Formula & Symmetry & experimental value & Method & Result \\
\hline
WSi₂N₄ & R3m & - & r²SCAN & energy above the convex hull of competing phases 28 meV atom⁻¹; E_coh 6.28 eV/atom \\
Mg₂Ge₃O₈ & P4₃32 & - & HSE06 & ΔH_f -2.06 eV/atom \\
Ti₂Mo₄In & Pnma & - & r²SCAN & ΔH_f 0.05 eV/atom \\
Mg₄Se₃Br₂ & Fdd2 & - & HSE06 & calculated min. direct gap 3.89 eV; bandgap calculated with spin–orbit coupling (SOC) 3.05 eV \\
Cd2Ti4N3 & P63mc & - & r²SCAN & weighted surface energy of the Wulff shape 1.27 J/m2; proportion of the equilibrium particle surface occupied by the dominant facet type 53 %; flatness of the equilibrium crystal shape 2; degree of elongation of the equilibrium particle shape 1; Wadell sphericity of the Wulff polyhedron 0.83; formation energy E_f of 5 nm NPs -1.221 eV/atom \\
Al₈P₆Te₃ & P3m1 & - & HSE06 & calculated E_g 0.94 eV \\
CaZr₂O₄(0 0 1) surface & Cmcm & - & r²SCAN & E_surf 1.07 J/m2 \\
half-Heusler YPdSb(1 0 0) surface & - & - & r²SCAN+rVV10 & work function φ 3.56 eV \\
Nb₅P₄ & I4/m & - & r²SCAN & K_0 124 GPa \\
Y₇Cu₁₆TaO₃₂ & C2 & - & r²SCAN+U, under hydrostatic pressure & B (hydrostatic compression) 177 GPa \\
AgBiCr4O14 & I4 & volume = 14.67 Å³/atom (diffraction) & r²SCAN & V/N 14.7 Å3/atom \\
ordered CoGa₀.₂₅Al₀.₇₅ & Im3̄m & - & r²SCAN & ΔH_f -0.45 eV/atom \\
Hf2CuAl9 & P4/mmm & - & r²SCAN & magnetization M 0.00 μB per atom \\
AgGaP2S6 & P21 & - & HSE06 & calculated E_g 2.05 eV \\
ScGeTe3 & R-3 & - & r²SCAN+rVV10 & K_0 26 GPa \\
YSn₄Te₂(0001) surface & P3̄m1 & - & r²SCAN & E_surf 0.03 J/m2 \\
Ba₃NiCu₂ & Cmcm & - & r²SCAN & modulus of elasticity in shear 7 GPa; E-modulus 17 GPa \\
CaSnF₆ & R3̄ & - & r²SCAN+rVV10 & V/N 15.0 Å3/atom \\
Cu₁₁Mg₄Sn₄SbTe₂₀ & I4̄2m & - & r²SCAN+rVV10 & K_0 51 GPa \\
NaHgZn₂InTe₅ & P2₁2₁2₁ & - & r²SCAN+rVV10 & calculated min. direct gap 1.02 eV \\
BaCu₃ & R3m & - & r²SCAN & ΔH_f 0.12 eV/atom \\
AsP & Pnma & - & vdW-DF3-opt2 & ΔH_f 0.07 eV/atom \\
PbAs₂O₆ & P3̄1m & - & HSEsol & ΔH_f -1.38 eV/atom \\
Ta₃Co₂OsN & Fd3̄m & - & r²SCAN & modulus of elasticity in shear 141 GPa; E-modulus 363 GPa \\